[MS2] trigonal Ga2AlP3 in P3m1, No. 156, (11-20) face, 7.7 Å slab: VBM depth below vacuum = 5.77 eV
[HSE06] monoclinic AlNbN2Br2 in Pm, No. 6, 2D form, 2L (remark: doubtful): VBM depth below vacuum = 6.11 eV
[revPBE+D3(BJ)] corundum-type In2O3 in R-3c, (0001) surface, 7.3 Å film: VBM depth below vacuum = 6.52 eV; vs observed: In2O3 (Ia-3): ionisation energy 8.15 eV
[PBE0@PBE] trigonal BaCd2P2 in P-3m1, No. 164, (10-11) face, 6.9 Å slab: VBM depth below vacuum = 4.30 eV
[LDA] trigonal BAlAsSb in P3m1, No. 156, (11-20) face, 3.8 Å slab: VBM depth below vacuum = 5.27 eV
[WC] Al5PAs4 in R3m, (11-20) surface, 6.0 Å film: VBM depth below vacuum = 5.41 eV
[PBE] cubic PbTe in Fm-3m, No. 225, (110) face, 4.5 Å slab: VBM depth below vacuum = 4.58 eV; vs observed: PbTe (Fm-3m): ionisation energy 4.9 eV (photoemission threshold)
[r2SCAN+rVV10] Bi2Te2S in R-3m, sheet, 2 layers: VBM depth below vacuum = 5.28 eV
[HSEsol] Al4PAs2Sb in R3m, (11-20) surface, 10.2 Å film: VBM depth below vacuum = 5.45 eV
[PBE+D4] SiO2, (001)-oriented film, ca. 9 Å thick, outermost oxygen exchanged for selenium: VBM depth below vacuum = 6.45 eV
[HSE06@PBE] orthorhombic Bi2Se3 in Pnma, No. 62, (010) face, 4.1 Å slab: VBM depth below vacuum = 6.01 eV
[revPBE+D3] In4Se3S in C2/m, sheet, 1 layer (remark: doubtful): VBM depth below vacuum = 5.81 eV
[LDA] hexagonal InGaSSe in P63mc, No. 186, 2D form, 1-layer-thick film (remark: doubtful): VBM depth below vacuum = 6.10 eV
[PBE+D3(BJ)] monoclinic Ti2S3Se in Cm, No. 8, 2D form, 2L (remark: doubtful): VBM depth below vacuum = 6.07 eV
[HSE06] CaCl2-type CaBr2 in Pnnm, (001) surface, 4.3 Å film: VBM depth below vacuum = 8.28 eV
[LDA] zinc-blende ZnSe in F-43m, No. 216, (110) face, 10.0 Å slab: VBM depth below vacuum = 5.87 eV; vs observed: ionisation energy 6.82 eV ((110) face)
[rev-vdW-DF2] rhombohedral GeBiSbTe4 in R3m, No. 160, 2D form, 1-layer-thick film (remark: doubtful): VBM depth below vacuum = 5.22 eV
[AM05] InGa2AlAs4 in R3m, (11-20) surface, 8.3 Å film: VBM depth below vacuum = 4.94 eV
[HSE06] MgCd2Zn2Te5 in R3m, (11-20) surface, 6.7 Å film: VBM depth below vacuum = 5.83 eV
[PBE] 2H-AlN, (10-10) face, 8.1 Å slab: VBM depth below vacuum = 5.63 eV; vs observed: AlN (P63mc): ionisation energy 9.5 eV (air-exposed epitaxial film, unchanged after sputter and anneal, synchrotron ARUPS)
[rev-vdW-DF2] trigonal SnGe5 in P3m1, No. 156, (11-20) face, 6.3 Å layer with hydrogen surface passivation: VBM depth below vacuum = 4.82 eV
[PBEsol] rhombohedral GaInO3 in R-3, No. 148, (0001) face, 18.8 Å slab: VBM depth below vacuum = 6.23 eV
[PBE] In2SeS, 2D form (remark: doubtful): VBM depth below vacuum = 6.03 eV
[HSEsol] orthorhombic TiGeO4 in Cmmm, No. 65, (010) face, 9.8 Å slab: VBM depth below vacuum = 8.61 eV
[PBEsol] wurtzite CdTe in P63mc, No. 186, (11-20) face, 11.7 Å slab: VBM depth below vacuum = 5.41 eV; vs observed: CdTe (F-43m): ionisation energy 5.8 eV
[HSEsol] monoclinic Nb2AsP in Pc, No. 7, (010) face, 14.3 Å slab (remark: doubtful: the step to a band edge, which was taken from another method's bands, may not hold here): VBM depth below vacuum = 4.09 eV
[HSE06@PBE] orthorhombic Ga3PAs2 in Imm2, No. 44, (010) face, 11.8 Å slab: VBM depth below vacuum = 5.36 eV
[PBE] MoS2, P_{S} defect in a sheet, x_P = 4.17% (remark: doubtful): VBM depth below vacuum = 5.87 eV
[WC] wurtzite CdSe, (10-10) face, 15.2 Å slab: VBM depth below vacuum = 5.76 eV; vs observed: CdSe (wurtzite, P63mc): ionisation energy 6.5 eV
[SCAN] rhombohedral CsKBr2 in R-3m, No. 166, (11-20) face, 9.9 Å slab: VBM depth below vacuum = 5.73 eV
[MS2] antifluorite Li2O, (111) face, 10.5 Å slab: VBM depth below vacuum = 3.95 eV
[PW91] orthorhombic OsSe2 in Pnnm, No. 58, (010) face, 6.0 Å slab: VBM depth below vacuum = 5.04 eV